Computed values

When rutile VO2 (P42/mnm) is calculated with DFT-PBEsol, the volume is 10 Å³/atom. Experimentally, it has a volume of 9.77 Å³/atom (diffraction).